DFT results

LiCrSSe (space group R3m), neutral Li interstitial, 28-atom cell, from the pure elements by MACE-MPA-0 (machine-learned potential) → ΔE_f -0.6 eV
monoclinic ordered MoS₁.₅Te₀.₅ (space group Cm), 2D slab, number of layers: 2 by PBE+D3(BJ) → electron band mass 0.64 mₑ
GaSb by PBE → a-axis lattice constant 6.215 Å, density 5.298 g/cm3, nearest-neighbor distance averaged over all atoms 2.691 Å, min. internuclear distance 2.691 Å [experimental value: a = 6.094 Å (cubic, 298 K), density = 5.62 g/cm³ (zincblende)]
LaLuO₃, (112̄0)-oriented film, approximately 8 Å thick, indexed in the unit cell of the ordered structure by PBE → a-axis lattice constant 5.996 Å, b-axis length 6.519 Å, nearest-neighbor distance averaged over all atoms 2.179 Å, thickness d from the bottommost to the topmost atom 6.018 Å
In4S5Se (space group C2) by PBE (remark: doubtful) → Voigt–Reuss–Hill shear modulus 20.41 GPa, Hill-averaged Young's modulus 55.34 GPa, Voigt-Reuss-Hill Poisson ratio ν_VRH 0.356, polycrystalline longitudinal sound velocity 4.300 km/s, transverse elastic wave velocity in the polycrystal 2.035 km/s, Debye temperature (elastic) 237.9 K
orthorhombic MgCdZn₂O₄ (space group Amm2), (010) facet, 3.9 Å thin film by PBEsol → work function φ 5.7 eV
Hf2ZrSnS8 (space group C2/m) by PBEsol (remark: doubtful: it includes the strain energy of another functional's geometry) → enthalpy of formation -1.3 eV/atom
orthorhombic HfNb₂Zr₃Zn₆ (space group Cmm2) by SevenNet-0 (machine-learned potential) → V/N 18 Å³/atom
monoclinic ZrSn₃S₈ (space group P2/m), 2D slab, layer number N = 1 by r2SCAN+rVV10 → calculated energy band gap 1.1 eV
rhombohedral ordered Ge₁.₅Si₁.₅N₄ (space group R3), neutral vacancy on the Ge sublattice, 28-atom supercell by PW91 → total spin moment m_s of the cell 3.999 Bohr magnetons, largest single-site spin moment (m_max) 0.497 Bohr magnetons
InGaAsSb (space group R3m), (11-20) surface, 6.6 Å film by PET-OMAD-S (machine-learned potential) → surface formation energy 0.4 J/m²
rhombohedral Na₂TaNbO₆ (space group R3) by PBE → electron band mass 0.62 mₑ
Al2PSb (space group P3m1), (11-20) surface, 6.1 Å film by r2SCAN → surface formation energy 0.7 J/m²
tetragonal HfTiV₄H₈ (space group I4̄) by LDA (remark: doubtful: it includes the strain energy of another functional's geometry) → enthalpy of formation -0.5 eV/atom
3C-SiC (space group F-43m) by SevenNet-0 (machine-learned potential) → V/N 10 Å³/atom [experimental value: volume = 10.35 Å³/atom (diffraction)]
trigonal Al₃P₂As (space group P3m1), Ga dopant on an Al site (next to 4 P), sublattice concentration 1/12 by HSE06 → calculated largest energy gap near the Fermi level 2.081 eV, calculated energy gap between occupied and unoccupied states 2.081 eV